Calculated properties

| compound | space group | case | theory | remark | result | measured |
|---|---|---|---|---|---|---|
| Au12Bi3Sb | Fmm2 | - | GGA-PBEsol | - | average DOS within approximately ±0.4 eV of the Fermi level 0.365 states/eV per atom | - |
| LuGa2Al4P7 | Imm2 | at a pressure of 0.5 GPa | CHGNet 0.3.0 (machine-learned potential) | - | atomic volume 21.7 Å³/atom | - |
| Cd3HgS4 | Pmm2 | - | HSE06 | - | theoretical Eg (direct) 1.641 eV | - |
| TiNiGe half-Heusler | - | - | GGA-PBEsol | - | theoretical band gap 0.65 eV | - |
| C10H12As2O4 | P-1 | - | HSE06+D3 | - | theoretical Eg (direct) 5.008 eV | - |
| Co5Al | P4/mmm | - | GGA-PBEsol | - | magnetization M 1.22 μB/atom | - |
| CaTi2O4-type MgAl2O4 | - | - | r²SCAN | - | ΔHf -3.22 eV per atom | MgAl2O4 (spinel, Fd-3m): formation enthalpy = -2299.1 kJ/mol (298.15 K, about 15% inversion) |
| C5H4N2O3S2 | P-1 | biaxially strained by -3.6% in the (001) plane | r2SCAN+D3(BJ) | doubtful | hole conductivity effective mass (directional harmonic mean) 1.740 m_0 | - |
| Gd2B3C2 | Cmmm | +0.75% uniaxial deformation along [001] | GGA-PBEsol | - | atomic volume 12.1 Å³/atom | - |
| Ba3Mg2Cu2Sb4 | P-3m1 | - | LDA | - | ΔHf -0.74 eV per atom | - |
| α-Sr2VO4 | I4/mmm | +0.75% biaxial strain in the (001) plane | CHGNet 0.3.0 (machine-learned potential) | - | atomic volume 13.8 Å³/atom | unstrained Sr2VO4 (I4/mmm): volume = 13.22 Å³/atom (diffraction) |
| C10H22Cl4Se2Sn | C2/c | at a pressure of 0.5 GPa | r2SCANh | - | theoretical band gap 3.97 eV | - |
| Al4BN4Sb | R3m | - | r²SCAN | - | theoretical band gap 0.00 eV | - |
| Ta4RhFe3 | P4/mmm | +2.25% shear deformation between [100] and [001] | PBEsol+DMFT | - | maximum long-time d-shell magnetic moment in the paramagnetic phase 1.035 μB; largest equal-time local magnetic moment of any d shell 1.927 μB; quasiparticle mass renormalization 2.288 | - |
| Sn6CuTe2 | P-62m | - | r²SCAN | - | density 6.917 g/cc; mean nearest-neighbor separation 2.970 Å; lattice parameter a 8.316 Å; c-axis length 4.133 Å; average distance from the Sn site to its first coordination shell 3.389 Å | - |
| Fe7Pb | I4/mmm | - | PET-OMat-S (machine-learned potential) | - | atomic volume 13.1 Å³/atom | - |